First-principles data

r²SCAN predicts that SrCaPb2S4 in P4/nmm has a highest hole effective mass in any crystal direction of 16.94 m_e, a vertical energy spacing from the valence band edge to the next band below of 0.17 eV and an average effective mass of the heavier carrier of 0.28 m_e.

r²SCAN predicts that ThCr2Si2-type BaCu₂S₂ has a highest hole effective mass in any crystal direction of 3.86 m_e, a vertical energy spacing from the valence band edge to the next band below of 0.00 eV, a minimum same-k energy spacing from the lowest conduction band to the next near the conduction band minimum of 1.21 eV and a minimum energy spacing between the highest and second-highest valence bands near the band edge of 0.00 eV.

r²SCAN predicts that Li₉NS₃ in No. 221 has a highest hole effective mass in any crystal direction of 2.17 m_e, a vertical energy spacing from the valence band edge to the next band below of 0.00 eV, a minimum same-k energy spacing from the lowest conduction band to the next near the conduction band minimum of 0.00 eV and a minimum energy spacing between the highest and second-highest valence bands near the band edge of 0.00 eV.

r²SCAN gives KLaCdO₃ in No. 160 a highest hole effective mass in any crystal direction of 25.02 m_e, a vertical energy spacing from the valence band edge to the next band below of 0.00 eV, a smallest vertical gap to the next band up among states near the conduction band edge of 3.24 eV and a minimum energy spacing between the highest and second-highest valence bands near the band edge of 0.00 eV.

r2SCAN+rVV10 gives GeSb₂Se₄ in No. 166 a highest hole effective mass in any crystal direction of 0.31 m_e, a vertical energy spacing from the valence band edge to the next band below of 1.40 eV, a smallest vertical gap to the next band up among states near the conduction band edge of 0.54 eV, a minimum energy spacing between the highest and second-highest valence bands near the band edge of 1.06 eV, an energy separation between the CBM and the opposite-spin conduction band edge of 0.00 eV and an energy separation between the VBM and the opposite-spin valence band edge of 0.00 eV.

r²SCAN gives HgPSeS₂ in No. 2 a highest hole effective mass in any crystal direction of 3.37 m_e, a vertical energy spacing from the valence band edge to the next band below of 0.51 eV, a smallest vertical gap to the next band up among states near the conduction band edge of 0.66 eV and a minimum energy spacing between the highest and second-highest valence bands near the band edge of 0.34 eV.

r²SCAN predicts that TlIn₃Br₄ in No. 38 has a highest hole effective mass in any crystal direction of 1.19 m_e, a vertical energy spacing from the valence band edge to the next band below of 1.10 eV, a smallest vertical gap to the next band up among states near the conduction band edge of 0.74 eV, a minimum energy spacing between the highest and second-highest valence bands near the band edge of 0.93 eV, an energy separation between the CBM and the opposite-spin conduction band edge of 0.00 eV and an energy separation between the VBM and the opposite-spin valence band edge of 0.00 eV.

r²SCAN predicts that CaSc₂O₄ in No. 62 has a highest hole effective mass in any crystal direction of 4.70 m_e, a vertical energy spacing from the valence band edge to the next band below of 0.10 eV, a smallest vertical gap to the next band up among states near the conduction band edge of 0.20 eV, a minimum energy spacing between the highest and second-highest valence bands near the band edge of 0.00 eV, an energy separation between the CBM and the opposite-spin conduction band edge of 0.00 eV and an energy separation between the VBM and the opposite-spin valence band edge of 0.00 eV.

r2SCAN+D4 predicts that HfTiSe2S4 in Pm (remark: or more) has a highest hole effective mass in any crystal direction of 50 m_e.

r2SCAN+D3 gives BiIBrCl in No. 62 a highest hole effective mass in any crystal direction of 2.57 m_e, a hole density-of-states effective mass of 4.20 m_e, a vertical energy spacing from the valence band edge to the next band below of 0.00 eV, a minimum energy spacing between the highest and second-highest valence bands near the band edge of 0.00 eV and a limited electron DOS mass of 1.71 m_e.

r2SCAN+rVV10 gives Ag₂PtBr₆ in No. 162 a highest hole effective mass in any crystal direction of 1.04 m_e, a vertical energy spacing from the valence band edge to the next band below of 0.32 eV, a smallest vertical gap to the next band up among states near the conduction band edge of 0.00 eV, a minimum energy spacing between the highest and second-highest valence bands near the band edge of 0.22 eV, a m*_max (electrons and holes, all directions) of 1.41 m_e and a DOS effective mass (electron or hole, whichever is larger) of 3.38 m_e.

r2SCAN+rVV10 gives BiBr₃ in No. 167 a highest hole effective mass in any crystal direction of 0.39 m_e, a vertical energy spacing from the valence band edge to the next band below of 0.72 eV, a smallest vertical gap to the next band up among states near the conduction band edge of 0.67 eV, a minimum energy spacing between the highest and second-highest valence bands near the band edge of 0.63 eV, an average effective mass of the heavier carrier of 0.46 m_e and an average effective mass m* of the heavier charge carrier relative to that of the lighter one of 1.20.

r2SCAN+rVV10 predicts that CaSn3GeTe5 in Cm has a highest hole effective mass in any crystal direction of 1.54 m_e, a vertical energy spacing from the valence band edge to the next band below of 0.67 eV, a smallest vertical gap to the next band up among states near the conduction band edge of 0.21 eV, a minimum energy spacing between the highest and second-highest valence bands near the band edge of 0.46 eV and a m*_max (electrons and holes, all directions) of 1.54 m_e.

r2SCAN+rVV10 predicts that In2SeS in R3m has a highest hole effective mass in any crystal direction of 2.02 m_e, a vertical energy spacing from the valence band edge to the next band below of 0.98 eV, a smallest vertical gap to the next band up among states near the conduction band edge of 1.77 eV, a minimum energy spacing between the highest and second-highest valence bands near the band edge of 0.89 eV and an average effective mass of the heavier carrier of 0.38 m_e.

r²SCAN predicts that FeSe in No. 129 (remark: or more) has a highest hole effective mass in any crystal direction of 50 m_e.

r²SCAN gives LiCrS2 in P-3m1 a highest hole effective mass in any crystal direction of 8.67 m_e, a vertical energy spacing from the valence band edge to the next band below of 0.05 eV, a smallest vertical gap to the next band up among states near the conduction band edge of 0.06 eV and a minimum energy spacing between the highest and second-highest valence bands near the band edge of 0.01 eV.

r2SCAN+rVV10 gives MgAl2Te2S2 in R-3m a highest hole effective mass in any crystal direction of 2.89 m_e, a vertical energy spacing from the valence band edge to the next band below of 0.00 eV, a smallest vertical gap to the next band up among states near the conduction band edge of 0.16 eV, a minimum energy spacing between the highest and second-highest valence bands near the band edge of 0.00 eV and an electron Fermi surface complexity factor of 9.7.

r2SCAN+rVV10 gives HfSnS₃ in No. 148 a highest hole effective mass in any crystal direction of 0.52 m_e, a vertical energy spacing from the valence band edge to the next band below of 1.28 eV, a smallest vertical gap to the next band up among states near the conduction band edge of 0.15 eV, a minimum energy spacing between the highest and second-highest valence bands near the band edge of 1.08 eV and an average in-plane hole effective mass of 0.48 m_e.

r2SCAN+rVV10 gives CrSb₂S₄Br in No. 12 a highest hole effective mass in any crystal direction of 3.12 m_e, a vertical energy spacing from the valence band edge to the next band below of 0.35 eV, a smallest vertical gap to the next band up among states near the conduction band edge of 0.23 eV and a minimum energy spacing between the highest and second-highest valence bands near the band edge of 0.20 eV.

r2SCAN+rVV10 predicts that NaCdAs in No. 62 has a highest hole effective mass in any crystal direction of 0.84 m_e, a vertical energy spacing from the valence band edge to the next band below of 0.00 eV, a smallest vertical gap to the next band up among states near the conduction band edge of 0.53 eV, a minimum energy spacing between the highest and second-highest valence bands near the band edge of 0.00 eV, an average effective mass of the heavier carrier of 0.63 m_e and an electron vs. hole anisotropy contrast of 1.4.

Measurements on ZnP2 (P21/c) find a hole mass of 4.27 m_e (along a, exciton reflectivity and transmission spectra). r2SCAN+rVV10 predicts that ZnP₂ in No. 98 has a highest hole effective mass in any crystal direction of 0.36 m_e, a vertical energy spacing from the valence band edge to the next band below of 0.57 eV, a smallest vertical gap to the next band up among states near the conduction band edge of 1.54 eV, a minimum energy spacing between the highest and second-highest valence bands near the band edge of 0.43 eV and an average effective mass of the heavier carrier of 0.30 m_e.

r²SCAN predicts that Sr₃SnS₄ in No. 36 has a highest hole effective mass in any crystal direction of 0.24 m_e, a vertical energy spacing from the valence band edge to the next band below of 0.71 eV, a smallest vertical gap to the next band up among states near the conduction band edge of 0.00 eV, a minimum energy spacing between the highest and second-highest valence bands near the band edge of 0.59 eV and a m*_max (electrons and holes, all directions) of 0.53 m_e.

r²SCAN predicts that LiZnPS₄ in No. 82 has a highest hole effective mass in any crystal direction of 1.28 m_e, a vertical energy spacing from the valence band edge to the next band below of 0.73 eV, a smallest vertical gap to the next band up among states near the conduction band edge of 1.11 eV and a minimum energy spacing between the highest and second-highest valence bands near the band edge of 0.53 eV.

r²SCAN gives ZrSnN₂ in No. 160 a highest hole effective mass in any crystal direction of 2.43 m_e, a vertical energy spacing from the valence band edge to the next band below of 1.31 eV, a smallest vertical gap to the next band up among states near the conduction band edge of 2.07 eV, a minimum energy spacing between the highest and second-highest valence bands near the band edge of 0.90 eV, an energy separation between the CBM and the opposite-spin conduction band edge of 0.00 eV and an energy separation between the VBM and the opposite-spin valence band edge of 0.00 eV.

r2SCAN+rVV10 gives 1T-Lu₂CCl₂ in No. 164 a highest hole effective mass in any crystal direction of 44.75 m_e, a vertical energy spacing from the valence band edge to the next band below of 0.00 eV, a smallest vertical gap to the next band up among states near the conduction band edge of 3.58 eV, a minimum energy spacing between the highest and second-highest valence bands near the band edge of 0.00 eV and an average in-plane hole effective mass of 1.67 m_e.

r2SCAN+rVV10 gives InSb2S4Cl in C2/m a highest hole effective mass in any crystal direction of 4.57 m_e, a vertical energy spacing from the valence band edge to the next band below of 0.28 eV, a smallest vertical gap to the next band up among states near the conduction band edge of 0.03 eV, a minimum energy spacing between the highest and second-highest valence bands near the band edge of 0.07 eV and an electron effective mass averaged in the layer plane of 0.34 m_e.

r2SCAN+rVV10 predicts that ZrGeTe₃Se in No. 31 has a highest hole effective mass in any crystal direction of 1.41 m_e, a vertical energy spacing from the valence band edge to the next band below of 0.06 eV, a smallest vertical gap to the next band up among states near the conduction band edge of 0.00 eV, a minimum energy spacing between the highest and second-highest valence bands near the band edge of 0.00 eV, an energy separation between the CBM and the opposite-spin conduction band edge of 0.00 eV and an energy separation between the VBM and the opposite-spin valence band edge of 0.00 eV.

r2SCAN+rVV10 predicts that ZrGeTe₄ in No. 36 has a highest hole effective mass in any crystal direction of 0.84 m_e, a vertical energy spacing from the valence band edge to the next band below of 0.24 eV, a smallest vertical gap to the next band up among states near the conduction band edge of 0.00 eV, a minimum energy spacing between the highest and second-highest valence bands near the band edge of 0.14 eV, a hole effective mass along the lightest in-plane direction of 0.31 m_e and a maximum-to-minimum intralayer mh* ratio of 2.7.

r2SCAN+rVV10 gives BiMg₃Br₃ in No. 221 a highest hole effective mass in any crystal direction of 0.62 m_e, a vertical energy spacing from the valence band edge to the next band below of 0.00 eV, a smallest vertical gap to the next band up among states near the conduction band edge of 0.00 eV, a minimum energy spacing between the highest and second-highest valence bands near the band edge of 0.00 eV, a m*_max (electrons and holes, all directions) of 0.62 m_e and a DOS effective mass (electron or hole, whichever is larger) of 1.49 m_e.

r2SCAN+rVV10 predicts that CuAuI₂ in No. 12 has a highest hole effective mass in any crystal direction of 1.05 m_e, a vertical energy spacing from the valence band edge to the next band below of 0.49 eV, a smallest vertical gap to the next band up among states near the conduction band edge of 0.48 eV, a minimum energy spacing between the highest and second-highest valence bands near the band edge of 0.43 eV, a m*_max (electrons and holes, all directions) of 1.54 m_e and a DOS effective mass (electron or hole, whichever is larger) of 1.23 m_e.

r²SCAN predicts that orthorhombic InS has a highest hole effective mass in any crystal direction of 0.87 m_e, a vertical energy spacing from the valence band edge to the next band below of 0.97 eV, a smallest vertical gap to the next band up among states near the conduction band edge of 0.64 eV and a minimum energy spacing between the highest and second-highest valence bands near the band edge of 0.57 eV.

r2SCAN+rVV10 predicts that orthorhombic Sr₂Ge in No. 62 has a highest hole effective mass in any crystal direction of 2.65 m_e, a vertical energy spacing from the valence band edge to the next band below of 0.01 eV and a limited electron DOS mass of 0.35 m_e.